DFT results

Crystal	Symmetry	Case	Theory	Remark	Result	measured
La2SrBaN2O2	R3m	1 + 1 superlattice	GGA-PBEsol	-	volume 19 Å³ per atom	-
MgNbFe2	Fm-3m	-	MACE-MPA-0 (machine-learned potential)	-	bulk modulus 156 GPa	-
AgCuPd4La4	Pmma	2 + 2 superlattice	GGA-PBEsol	-	computed band gap 0.0 eV	-
TiZrK2O6	P2/m	2 + 2 superlattice	LAK	doubtful: it includes the strain energy of another functional's geometry	formation energy -2.7 eV per atom	-
B2 RhGa	Pm-3m	-	PET-MAD-S 1.6 (machine-learned potential)	-	volume 13 Å³ per atom	volume 13.55 Å³/atom (diffraction)
AgYMgLi	I-4m2	3 + 3 superlattice	PET-OMAD-S (machine-learned potential)	-	formation energy -0.1 eV per atom	-
FeCo2Si	Fm-3m	-	r2SCAN meta-GGA	-	formation energy -0.4 eV per atom	formation enthalpy -154 kJ/mol, or -0.398 eV/atom (powder, 298 K, high-temperature direct synthesis calorimetry)
MnNiSeS	Pmm2	1 + 1 superlattice	r²SCAN+rVV10	-	mean distance from Se to its 4 nearest neighbours 2.318 Å	-
PtNiSi	P4/nmm	-	PET-OMat-S (machine-learned potential)	-	formation energy -0.7 eV per atom	-
ZrSrAs2	P63/mmc	-	SevenNet-0 (machine-learned potential)	-	shear modulus (Hill average) 25.11 GPa; Young's modulus (Hill average) 65.92 GPa; elastic constant C11 86.69 GPa; elastic constant C12 44.12 GPa; elastic constant C13 45.25 GPa; elastic constant C33 85.32 GPa	-
In2O	-	sheet, two layers, parallel, In over a deeper In	DFT-LDA	-	work function 4.4 eV	-
Zr8Co2IrPt	P4212	2 + 2 superlattice	PET-OMat-S (machine-learned potential)	-	shear modulus (Hill average) 21.03 GPa; Young's modulus (Hill average) 59.61 GPa; Poisson's ratio (Hill average) 0.418; longitudinal speed of sound in a polycrystal 4.120 km/s; transverse speed of sound in a polycrystal 1.550 km/s; elastic Debye temperature 194.4 K	-
1T-HfSe2	-	-	sX-LDA	-	computed band gap 0.6 eV	band gap 1.1 eV
CdPt5	Cmmm	-	r2SCAN meta-GGA	-	density 18.99 g/cm³; mean distance to the nearest neighbour 2.784 Å; lattice constant a 4.015 Å; lattice constant b 12.04 Å; lattice constant c 3.936 Å; mean distance from Cd to its 12 nearest neighbours 2.829 Å	-
Ag2YbLiSbP	P-3m1	2 + 2 superlattice	r2SCAN meta-GGA	doubtful: the average over energy may be far from the value at the Fermi level itself, and can even change the other way	density of states within about 0.4 eV of the Fermi level 2.031 states/eV per atom	-
NbAs	I41md	-	r2SCAN meta-GGA	-	volume 18 Å³ per atom	volume 17.39 Å³/atom (diffraction)
KBrF	I4/mmm	-	G0W0+BSE	-	binding energy of the lowest direct exciton 2.517 eV; refractive index at 589 nm with excitons 1.633	-
Ag2Y2Sr2SeSTe4	Amm2	-	GGA-PBEsol	-	mean electron effective mass 0.53 electron masses	-
ZnAuLa2Ge2	P-6m2	-	GGA-PBEsol	-	density of states within about 0.4 eV of the Fermi level 0.663 states/eV per atom	-
Co2Ir3Zn3	Pmmm	1 + 1 superlattice	MACE-MPA-0 (machine-learned potential)	-	shear modulus (Hill average) 55.35 GPa; Young's modulus (Hill average) 151.2 GPa; Poisson's ratio (Hill average) 0.365; longitudinal speed of sound in a polycrystal 4.357 km/s; transverse speed of sound in a polycrystal 2.006 km/s; elastic Debye temperature 283.0 K	-
ordered Ta0.5Nb0.5S2	R3m	1 + 1 superlattice	HSE06+D3(BJ)	-	volume 18 Å³ per atom	-
KCsCAs2	C2/m	4 + 4 superlattice	HSE06 hybrid DFT	-	mean distance from K to its nearest neighbour 3.059 Å; mean distance from Cs to its nearest neighbour 3.347 Å	-
Mg2SrAsP	Cmme	2 + 2 superlattice	r²SCAN+D3(BJ)	-	computed band gap 0.9 eV	-
Y10CP	R-3m	2 + 2 superlattice	r2SCAN meta-GGA	-	volume 30 Å³ per atom	-